Q: What does HSE give for AcGaAs$_2$ (Pnma)?
A: The theoretical least direct gap is 1.01 eV and the density is 6.85 g/cm³.

Q: What does HSE give for Li$_4$Mo$_3$S$_5$ (P-1)?
A: The theoretical least direct gap is 2.44 eV and the theoretical band gap with spin-orbit coupling is 2.33 eV.

Experimentally, Bi2O3 (β, tetragonal, P-421c) has a band gap of 2.58 eV.
Task: estimate the HSE result for HP-Bi$_2$O$_3$.
Answer: theoretical least direct gap 2.63 eV

Task: estimate the HSE result for SrCa$_2$SbI$_3$ (P4/mmm).
Answer: theoretical least direct gap 1.85 eV

Q: What does HSE give for InAl$_3$Sb$_3$As (Pmc2$_1$)?
A: The theoretical least direct gap is 1.06 eV.

Q: What does HSE give for Ca$_3$ScAlSiS$_8$ (P2$_1$/m)?
A: The theoretical least direct gap is 3.38 eV.

Experiment gives Sr5Ta4O15 (P-3m1) a band gap of 4.75 eV (powder) and a band gap of 4.75 eV (hexagonal, powder).
Task: estimate the HSE result for Sr$_5$Ta$_4$O$_{15}$ (P-3m1).
Answer: theoretical least direct gap 4.51 eV and theoretical band gap with spin-orbit coupling 4.39 eV

Q: What does HSE give for Mg4TeSe3 (P3m1)?
A: The theoretical least direct gap is 2.57 eV and the theoretical band gap with spin-orbit coupling is 2.28 eV.

Q: What does HSE give for MgZn3(NH2)4F4 (P1)?
A: The theoretical least direct gap is 4.98 eV, the density is 2.51 g/cm³ and the energy above competing phases is 49 meV/atom.

Task: estimate the HSE result for SrCa(O$_2$)$_2$ (C2).
Answer: theoretical least direct gap 5.63 eV and theoretical band gap with spin-orbit coupling 5.10 eV

Task: estimate the r²SCAN result for Ba$_2$PbUO$_6$ (P2$_1$/c).
Answer: theoretical least direct gap 1.61 eV

Task: estimate the HSE result for CsLa$_2$PaO$_6$ (P-3m1).
Answer: theoretical least direct gap 4.57 eV, theoretical band gap with spin-orbit coupling 4.55 eV, density 7.20 g/cm³ and energy above competing phases 14 meV/atom